First-principles data

Task: estimate the r2SCAN meta-GGA result for CoFe3Ni4 (P4/mmm) (+1.5% shear strain between [100] and [001]).
Answer: net moment 1.65 μB per atom

Q: What does OFR2 give for Fe4PtNi (P6/mmm)?
A: The net moment is 1.60 μB per atom.

Q: What does r2SCAN meta-GGA give for beta-manganese pyrovanadate (-0.8% biaxial strain in the (001) plane)?
A: The net moment is 0.91 μB per atom.

In the lab, Ni2MnSb (Fm-3m) shows a saturation moment per atom of 0.805 μB (low-temperature magnetization).
Task: estimate the DFT (PBEsol) result for Ni2MnSb (P42/mmc).
Answer: net moment 1.08 μB per atom